DFT results

compound, space group, functional, cell volume per atom [Å^3/atom], measured
Ca1 Cu2 O2, I41/amd, PBE, 13.6, -
Be3 Pd2 Rh1, P4/mmm, r2SCAN, 10.9, -
Mg1 N1 Na1, P213, r2SCAN, 14.3, -
As1 Cl3 O2, C2/c, r2SCAN+D4, 24.0, -
As2 Ir2 Sr1, I4/mmm, r2SCAN, 20.2, -
Nd(OH)3·H2O, P21/m, r2SCAN+rVV10, 9.0, -
Ag1 Bi1 P2 S6, P-31c, r2SCAN+rVV10, 23.0, "Ag1 Bi1 P2 S6 (P-1): volume = 21.67 Å³/atom (293 K, diffraction)"
Cu4 Rh1 Zn2, R-3m, r2SCAN, 12.3, -